Simulation summary

Task: estimate the HSE06 result for the (010) surface of MgCd4Se5 (Cm) (8.6 Å film).
Answer: mean nearest-neighbor separation 2.578 Å, slab thickness between the outermost nuclei 6.890 Å and shortest interatomic contact 2.516 Å

Q: What does SevenNet-l3i5 (machine-learned potential) give for a cobalt substitutional on nickel (CoNi) (site 1 of 2) in hexagonal Fe1 Ni6 Pd1 (P-6m2, No. 187) (on 1 of 18 sublattice sites)?
A: The substitutional energy is 0.10 eV.

Q: What does HSE06 give for monoclinic Al1 Cu2 Pt1(010) surface (C2/m, No. 12) (film 4.2 angstroms in thickness)?
A: The theoretical bandgap energy is 0.00 eV.

Q: What does DD-RSH-CAM give for a bismuth substitutional on niobium (BiNb) in monoclinic YNbO4 (on 1 of 4 sublattice sites)?
A: The theoretical widest gap in the density of states around E_F is 4.677 eV and the theoretical E_gap (HOMO-LUMO) is 4.677 eV.
As measured, undoped YNbO4 (C2/c) has a band gap of 4.1 eV (powder, absorption edge and luminescence excitation).

Task: estimate the HSE06 result for a neutral cobalt vacancy (VCo) in tetragonal Ba1 Co1 Fe1 P2 (I-4m2, No. 119) (25-atom supercell).
Answer: DOS within ~0.4 eV of E_F 0.258 states/eV per atom

Task: estimate the r²SCAN+D3(BJ)-ATM+SOC result for a 2D sheet of monoclinic S7 Se3 W5 (Cm, No. 8) (1L) (remark: doubtful: it includes the strain energy of another functional's geometry).
Answer: formation energy from the elements -0.80 eV/atom

Q: What does PBEsol+SOC give for tetragonal Co1 Ge3 Pr1(100) surface (I4mm, No. 107) (film 4.2 angstroms in thickness) (remark: doubtful)?
A: The magnetization M is 0.31 Bohr magnetons per atom.

Task: estimate the r²SCAN result for a neutral As vacancy in MnRu2As (P4/mmm) (32-atom cell, from the pure elements).
Answer: E_form 1.30 eV

Q: What does r²SCAN+D3(BJ)-ATM give for orthorhombic Ag1 Cu1 S1 (Pnma, No. 62)?
A: The cell volume per atom is 17.4 Å^3/atom.
Measurements on Ag1 Cu1 S1 (Pmc21) find a volume of 17.58 Å³/atom (13 K, diffraction).

Task: estimate the PBEsol result for a hafnium substitutional on scandium (HfSc) (8-fold site) in rhombohedral Ga1 Pt1 Sc4 Zn2 (R-3m, No. 166) (on 1 of 16 sublattice sites).
Answer: DOS within ~0.4 eV of E_F 0.590 states/eV per atom

Q: What does B3LYP give for a manganese substitutional on molybdenum (MnMo) in wolframite-type MgMoO4 (P2/c, No. 13) (on 1 of 4 sublattice sites) (remark: doubtful)?
A: The theoretical widest gap in the density of states around E_F is 2.125 eV.
As measured, MgMoO4 (C2/m) has an optical gap of 4.97 eV (the energy at which the edge's Urbach tails converge, from 100 to 500 K, by optical absorption, on a single crystal).

Task: estimate the r²SCAN result for a cobalt substitutional on iridium (CoIr) (4-fold site) in tetragonal B2 Hf3 Ir5 (P4/mbm, No. 127) (on 1 of 20 sublattice sites).
Answer: substitutional energy 0.27 eV